DFT-PBE run on GaP in R-3m, #166 finished: arithmetic mean of the Voigt and Reuss shear moduli = 46.96 GPa, Hill Young's modulus EH = 113.8 GPa, elastic stiffness constant C11 = 131.4 GPa, elastic stiffness constant C12 = 34.96 GPa, elastic stiffness constant C13 = 24.14 GPa; vs experimental value: GaP (F-43m): shear modulus 56.5 GPa; GaP (zincblende, F-43m): Young's modulus 142.9 GPa (isotropic polycrystal average)
PET-OMat-S (machine-learned potential) run on In2Sc5N7 in I-4m2 finished: arithmetic mean of the Voigt and Reuss shear moduli = 45.58 GPa, Hill Young's modulus EH = 122.5 GPa, elastic stiffness constant C11 = 209.6 GPa, elastic stiffness constant C12 = 73.86 GPa, elastic stiffness constant C13 = 112.9 GPa, elastic stiffness constant C33 = 160.6 GPa
SevenNet-l3i5 (machine-learned potential) run on AlCo2Ta in P4/mmm, #123 (remark: doubtful: it relaxed to a cell whose proportions differ from the given one's by over 8%) finished: arithmetic mean of the Voigt and Reuss shear moduli = 55.18 GPa, Hill Young's modulus EH = 151.4 GPa, elastic stiffness constant C11 = 234.2 GPa, elastic stiffness constant C12 = 155.8 GPa, elastic stiffness constant C13 = 193.9 GPa, elastic stiffness constant C33 = 243.0 GPa
PET-OMat-S (machine-learned potential) run on FeHfPdSi2 in I-4m2, #119 finished: arithmetic mean of the Voigt and Reuss shear moduli = 76.78 GPa, Hill Young's modulus EH = 201.1 GPa, elastic stiffness constant C11 = 238.1 GPa, elastic stiffness constant C12 = 154.5 GPa, elastic stiffness constant C13 = 121.7 GPa, elastic stiffness constant C33 = 318.9 GPa
PET-OMat-S (machine-learned potential) run on Mo3Te in Fm-3m, #225 finished: arithmetic mean of the Voigt and Reuss shear moduli = 25.19 GPa, Hill Young's modulus EH = 72.13 GPa, elastic stiffness constant C11 = 209.3 GPa, elastic stiffness constant C12 = 159.2 GPa, elastic stiffness constant C44 = 25.30 GPa, VRH Poisson's ratio = 0.432
DFT-PBE run on CsHgSb in P63/mmc, #194 (remark: doubtful: the smearing may have much effect on the result) finished: arithmetic mean of the Voigt and Reuss shear moduli = 8.93 GPa, Hill Young's modulus EH = 23.21 GPa, elastic stiffness constant C11 = 43.53 GPa, elastic stiffness constant C12 = 27.61 GPa, VRH Poisson's ratio = 0.299, polycrystalline P-wave velocity = 2.291 km/s
SevenNet-l3i5 (machine-learned potential) run on Al2InP3 in P3m1, #156, on the lattice of InAl2As3 finished: arithmetic mean of the Voigt and Reuss shear moduli = 38.55 GPa, Hill Young's modulus EH = 88.49 GPa, elastic stiffness constant C11 = 95.59 GPa, elastic stiffness constant C12 = 14.94 GPa, elastic stiffness constant C13 = 11.87 GPa, elastic stiffness constant C33 = 108.5 GPa
DFT-PBE run on cubic BSb finished: arithmetic mean of the Voigt and Reuss shear moduli = 83.78 GPa, Hill Young's modulus EH = 195.8 GPa, elastic stiffness constant C11 = 183.8 GPa, elastic stiffness constant C12 = 55.64 GPa, elastic stiffness constant C44 = 100.2 GPa
MACE-MPA-0 (machine-learned potential) run on Li2PbO3 in Cmc21 finished: arithmetic mean of the Voigt and Reuss shear moduli = 29.21 GPa, Hill Young's modulus EH = 75.44 GPa, VRH Poisson's ratio = 0.291, polycrystalline P-wave velocity = 4.160 km/s, isotropic aggregate VS = 2.257 km/s, elastic Debye temperature θD = 319.0 K
DFT (r2SCAN) run on SSn in Fm-3m, #225, on the lattice of SnSe finished: arithmetic mean of the Voigt and Reuss shear moduli = 25.59 GPa, Hill Young's modulus EH = 61.99 GPa, elastic stiffness constant C11 = 86.03 GPa, elastic stiffness constant C12 = 10.70 GPa, elastic stiffness constant C44 = 19.66 GPa, VRH Poisson's ratio = 0.211; vs experimental value: unstrained SSn (Pnma): shear modulus 23.11 GPa (polycrystal, 97% dense, ultrasonic speeds), Young's modulus 39.6 GPa (ultrasonic pulse echo), Poisson's ratio 0.251 (polycrystal, 97% dense, ultrasonic longitudinal and transverse speeds)
MACE-MPA-0 (machine-learned potential) run on HfSi2GeO8 in P-1 finished: arithmetic mean of the Voigt and Reuss shear moduli = 144.0 GPa, Hill Young's modulus EH = 360.0 GPa, VRH Poisson's ratio = 0.250, polycrystalline P-wave velocity = 8.230 km/s, isotropic aggregate VS = 4.751 km/s, elastic Debye temperature θD = 743.0 K
DFT-PBEsol run on Al3As2Sb in P3m1, #156 finished: arithmetic mean of the Voigt and Reuss shear moduli = 34.81 GPa, Hill Young's modulus EH = 88.44 GPa, elastic stiffness constant C11 = 116.4 GPa, elastic stiffness constant C12 = 40.15 GPa, elastic stiffness constant C13 = 34.50 GPa